| Formula | Symmetry | Case | expt. | Method | Remark | Result |
|---|---|---|---|---|---|---|
| body-centered cubic tungsten | - | molybdenum substitutional (MoW), 1 out of 32 | - | PBEsol | - | density of states within about 0.4 eV of the Fermi level 0.469 states/eV per atom |
| Cd2ZnSeTe2 | P3m1 | neutral Zn vacancy, 24-atom cell, from the pure elements | - | PBEsol | - | defect formation energy 2.19 eV |
| C54-titanium disilicide | - | - | volume = 14.14 Å³/atom (diffraction) | PBE | - | volume 14.2 Å³/atom |
| HfZrTi2O8 | I-4 | - | - | PET-OMAD-S (machine-learned potential) | doubtful: the cell and its end members may not have kept one structure | energy of mixing from HfZr3O8 and HfTi3O8 in the I-42m structure -49.48 meV/atom |